Calculated properties

1. zinc-blende ZnSe (F-43m), +1% uniaxial strain along [111]: PBEsol theoretical VBM–CBM gap 1.19 eV [experimental value: unstrained ZnSe (F-43m): band gap = 2.7 eV (bulk)]
2. Pt1 S2 (P3̄m1): rev-vdW-DF2 theoretical VBM–CBM gap 0.36 eV [experimental value: band gap = 0.95 eV (layer-type structure)]
3. Ge2 Si1 (C2/m), under 8 GPa: HSE06@PBE theoretical VBM–CBM gap 0.97 eV
4. Se4 Sn1 Ta1 (P2/m), with the lattice vectors of TaSnS₄: rev-vdW-DF2 theoretical VBM–CBM gap 0.00 eV
5. hexagonal GaP: GW (G0W0@PBE) theoretical VBM–CBM gap 2.03 eV [experimental value: GaP (wurtzite, P63mc): band gap = 2.13 eV (nanostructure, 4 K)]
6. rock-salt CaSe (Fm3̄m): r2SCAN+D3(BJ)-ATM theoretical VBM–CBM gap 2.48 eV [experimental value: band gap = 3.85 eV (NaCl structure, 2 K, indirect, X-Gamma)]
7. Pt1 Sn4 (Ccce), ε_[001] = -3%, uniaxial: PBEsol theoretical VBM–CBM gap 0.00 eV [experimental value: unstrained Pt1 Sn4 (orthorhombic Pt1 Sn4 type, Ccce): band gap = 0 eV (metallic, no gap)]
8. NaBiO2 (C2/c): r²SCAN theoretical VBM–CBM gap 1.53 eV
9. Mo1 O6 Re1 (P2₁/m): HSEsol theoretical VBM–CBM gap 0.00 eV
10. ordered Mg₀.₅Hg₀.₅S (R3m): HSE06 theoretical VBM–CBM gap 1.66 eV
11. WZ AlAs: HSE06 theoretical VBM–CBM gap 2.43 eV [experimental value: AlAs (F-43m): band gap = 2.16 eV (298 K)]
12. rock-salt AlN: HSE06 theoretical VBM–CBM gap 5.99 eV [experimental value: AlN (wurtzite, P63mc): band gap = 6.23 eV]
13. protoenstatite (MgSiO₃), +2.4% biaxial (001) strain at constant perpendicular cell length: LDA theoretical VBM–CBM gap 4.51 eV [experimental value: unstrained MgSiO3 (enstatite, Pbca): band gap = 8.8 eV (300 K, normal-incidence specular reflectance)]
14. Ba2 Cu1 O6 W1 (P4/mmm), P4/mmm configuration, 33% heteroatomic pairs: PBE theoretical VBM–CBM gap 0.00 eV
15. In1 Sb1 Se3 (R3m), (0001) in-plane biaxial strain of +1.5%: PBEsol+D3 theoretical VBM–CBM gap 0.36 eV [experimental value: unstrained In1 Sb1 Se3 (α, orthorhombic): band gap = 1.1 eV]
16. ordered Ga₀.₅Al₁.₅O₃ (R3̄), ε_[112̄0] = -1%, uniaxial: PBEsol theoretical VBM–CBM gap 4.43 eV [experimental value: Ga0.5Al1.5O3 (alloy, R-3c): band gap = 7.88 eV (film, XPS energy-loss onset)]
17. Ni1 Te2 Zr6 (P6̄2m), +3.6% biaxial (0001) strain at constant perpendicular cell length: PBEsol theoretical VBM–CBM gap 0.00 eV
18. Cd1 Mg2 O4 Zn1 (P3m1), under +6.75% shear between [11̄00] and [0001]: GW (G0W0@PBE) theoretical VBM–CBM gap 2.05 eV
19. Hf1 S1 Se1 (P3m1), under 2 GPa: PBE0 theoretical VBM–CBM gap 1.92 eV
20. Bi2Te2S (R-3m), -0.8% biaxial strain in the (0001) plane: HSE06 theoretical VBM–CBM gap 0.52 eV [experimental value: unstrained Bi2Te2S (R-3m): band gap = 0.22 eV (polycrystal, from the Seebeck coefficient against temperature)]
21. cassiterite (SnO₂): HSE06@PBE theoretical VBM–CBM gap 2.73 eV [experimental value: band gap = 3.5 eV (approximate)]
22. Mg4 Pd1 (Ccce): r²SCAN theoretical VBM–CBM gap 0.00 eV
23. Mo1 S1 Se1 (P6̄m2): GFN1-xTB (tight binding) (remark: doubtful: it relaxed to a cell whose proportions differ from the given one's by over 8%) theoretical VBM–CBM gap 0.66 eV [experimental value: Mo1 S1 Se1 (Janus 1H monolayer, P3m1): optical gap = 1.75 eV (monolayer, 77 K, photoluminescence)]
24. Ta1 Zn2 (Fd3̄m), ε_[111] = +0.5%, uniaxial: PBEsol theoretical VBM–CBM gap 0.00 eV
25. N4 Si3 (Fd3̄m), with the lattice vectors of Ge₃N₄: HSE06@PBE theoretical VBM–CBM gap 4.01 eV [experimental value: unstrained N4 Si3 (cubic spinel, Fd-3m): band gap = 4.8 eV (powder, soft X-ray absorption and emission spectroscopy)]
26. Ge1 Mn2 Mo1 O7 (Cm): PBEsol (remark: doubtful) theoretical VBM–CBM gap 0.67 eV
27. Cd1 O3 S1 (P2₁/m), with the lattice vectors of PbSO₃: HSE06@PBE theoretical VBM–CBM gap 3.20 eV
28. Co1 Fe1 (P6̄m2): PBEsol theoretical VBM–CBM gap 0.00 eV [experimental value: Co1 Fe1 (phase not stated): band gap = 0 eV (metallic, no gap)]
29. Pt1 Te4 V1 (P2/m), (001) in-plane biaxial strain of -1%: PBE+D3(BJ) theoretical VBM–CBM gap 0.00 eV
30. RbLaS2 (R-3m), +0.8% uniaxial strain along [0001]: HSE06@PBE theoretical VBM–CBM gap 3.54 eV [experimental value: RbLaS2 (R-3m): band gap = 3.84 eV (doped, band edge in photoluminescence excitation)]
31. Ba1 O6 Pb1 Sr1 Zr1 (Pmm2), with the lattice vectors of BaSrTiPbO₆: PBE theoretical VBM–CBM gap 2.19 eV
32. AgF (Pm-3m), +2% biaxial strain in the (001) plane, other dimensions held: LDA theoretical VBM–CBM gap 0.00 eV [experimental value: unstrained AgF (Fm-3m): band gap = 2.8 eV (4.8 K)]